Task: estimate the PBEsol result for RuSr₂H₆ (Fm3̄m) (biaxially strained by +1% in the (001) plane).
Answer: elastic strain energy 0.873 meV/atom and half-trace of the in-plane stress tensor (compression negative) 1.169 GPa

Q: What does MS2 give for cristobalite-like boron phosphate (at 4 GPa)?
A: The calculated E_gap is 8.25 eV.

Task: estimate the LDA result for GaMnV (I4mm) (remark: without LO-TO splitting).
Answer: highest optical phonon frequency at Γ 351 cm-1

Task: estimate the r2SCAN+D3(BJ) result for Sb₄SeTe₅ (C2/m).
Answer: lattice parameter a 20.67 Å, b 4.235 Å, c 7.332 Å, density ρ 6.274 g cm⁻³, average nearest-neighbor distance 2.997 Å and β (conventional cell) 96.79 degrees

Q: What does HSE06 give for Cu₂GeS₃ (copper germanium sulfide) (P31m)?
A: The density of electronic states g(E) within roughly 0.4 eV on either side of the Fermi level is 0.144 states/eV per atom.

Task: estimate the SevenNet-0+D3(BJ) (machine-learned potential) result for BiSI (P3m1) (remark: without LO-TO splitting).
Answer: highest optical phonon frequency at Γ 218 cm-1
Experimentally, BiSI (Pnma) has a highest zone-centre phonon of 284 cm⁻¹ (film, Raman).

Task: estimate the evGW0@r2SCAN result for Mg₂Cs₂PSb (P4mm).
Answer: calculated E_gap 2.05 eV

Task: estimate the LDA result for Cd₄MgSe₅ (I4̄m2).
Answer: directionally averaged hole effective mass (harmonic mean) 0.196 m0

Task: estimate the PET-OMAD-S (machine-learned potential) result for Zn₂CdS₃ (I4̄m2) (biaxially strained by +2.25% in the (001) plane).
Answer: elastic strain energy 4.717 meV/atom and half-trace of the in-plane stress tensor (compression negative) 1.593 GPa

Q: What does HSE06 give for SrS₄ (strontium tetrasulfide) (P2/m) (remark: doubtful: it relaxed to a cell whose proportions differ from the given one's by over 8%)?
A: The V/N is 26.5 A^3/atom.

Task: estimate the HSE06 result for Zr2WIn (P4/mmm).
Answer: Debye temperature derived from elastic moduli 283.8 K

Task: estimate the LDA result for AlNiRuMg (F4̄3m).
Answer: E_f -0.37 eV atom⁻¹